Calculated properties

compound  space group  case  functional  remark  highest phonon wavenumber at q = 0 (without LO–TO splitting) [cm^-1]  observed
corundum-type In2O3  -  -  PET-OMAD-S (machine-learned potential)  without LO-TO splitting  585  highest zone-centre phonon 590 cm⁻¹ (the highest Raman-active mode, of Eg symmetry, at room temperature, by Raman scattering, on a powder)
calcite-type CdCO3  -  -  PBEsol+D3(BJ)-ATM  without LO-TO splitting  1393  highest zone-centre phonon 1393 cm⁻¹ (powder, Raman at ambient conditions)
MgCd2SSe2  Imm2  -2.4% biaxial strain in the (001) plane  DFT-LDA  doubtful; without LO-TO splitting  358  -
GeTiO3  Pm-3m  -  r²SCAN  without LO-TO splitting  583  -
ZrGeSiO6  P2  -  rigid-ion Morse (force field)  without LO-TO splitting  1073  -
ordered In0.25Ga0.25Al0.5N  I-4  +2.4% uniaxial strain along [100], other dimensions held  r²SCAN+D3(BJ)-ATM  without LO-TO splitting  702  -
HfZrFe2Al2  P-62m  -  PET-OMat-S (machine-learned potential)  without LO-TO splitting  356  -
rock-salt GaN  Fm-3m  -1.5% biaxial strain in the (001) plane  GFN1-xTB (tight binding)  without LO-TO splitting  160  unstrained GaN (F-43m): highest zone-centre phonon 552 cm⁻¹
ordered Mg0.25Zn0.75S0.5Se0.5  P3m1  -  GGA-PBEsol  without LO-TO splitting  362  -
As2Se3  C2/m  -1% biaxial strain in the (100) plane  PBE+D3(BJ)  without LO-TO splitting  244  -
ordered AlAs0.25Sb0.75  R3m  -  PET-OMat-S+D3(BJ) (machine-learned potential)  without LO-TO splitting  363  -
CdB4Ga  Pmmm  -  PET-MAD-S 1.6 (machine-learned potential)  without LO-TO splitting  767  -
tungsten molybdenum oxide W2MoO9  Cmmm  -  PET-OMAD-S (machine-learned potential)  without LO-TO splitting  947  -
4H-SiC  -  +2.4% biaxial strain in the (0001) plane, other dimensions held  PET-OMAD-S+D3(BJ) (machine-learned potential)  without LO-TO splitting  885  unstrained SiC (3-layer polytype, F-43m): highest zone-centre phonon 795 cm⁻¹ (Raman)
tantalum sulfide TaS2  -  sheet, +1.6% biaxial strain in its plane  GGA-PBE  without LO-TO splitting  381  -
cerium ruthenium aluminum oxide Ce2RuAlO6  P4/mmm  -  MACE-MPA-0 (machine-learned potential)  without LO-TO splitting  800  -